Computed values

Task: estimate the MACE-MPA-0 (machine-learned potential) result for monoclinic NbMoTiVO8 (Cm, #8).
Answer: bulk modulus B 144 GPa

Q: What does vdW-DF-cx give for Sn2SSe (R-3m)?
A: The bulk modulus B is 54 GPa.

Q: What does SevenNet-0 (machine-learned potential) give for Rb3K3Ag2O2 (P-4m2)?
A: The bulk modulus B is 19 GPa.

Q: What does SevenNet-0+D3(BJ) (machine-learned potential) give for monoclinic ScCu3Al2O6 (C2/m, #12)?
A: The bulk modulus B is 149 GPa.

Q: What does PBE give for orthorhombic Ga2AlP3 (Imm2, #44)?
A: The bulk modulus B is 78 GPa.

In experiments on GeTe (R3m), the bulk modulus is 36.7 GPa (resonant ultrasound spectroscopy at room temperature).
Q: What does PBEsol give for cubic GeTe (Fm-3m, #225)?
A: The bulk modulus B is 57 GPa.

In experiments on Co (Fm-3m), the bulk modulus is 182 GPa (300 K).
Q: What does PBEsol give for cubic Co (Fm-3m, #225)?
A: The bulk modulus B is 248 GPa.

Q: What does PBE give for Cu3Au-type Mg3In?
A: The bulk modulus B is 39 GPa.

Task: estimate the PET-MAD-S 1.6 (machine-learned potential) result for monoclinic Na2CoAlO4 (C2/m, #12).
Answer: bulk modulus B 140 GPa

Task: estimate the SevenNet-l3i5 (machine-learned potential) result for rhombohedral ordered Sn1.5Ge1.5As4 (R3, #146).
Answer: bulk modulus B 26 GPa

Q: What does PBE give for cubic TiPtAl2 (Fm-3m, #225)?
A: The bulk modulus B is 141 GPa.

Q: What does PBE give for tetragonal PbSiGe2 (P-4m2, #115)?
A: The bulk modulus B is 49 GPa.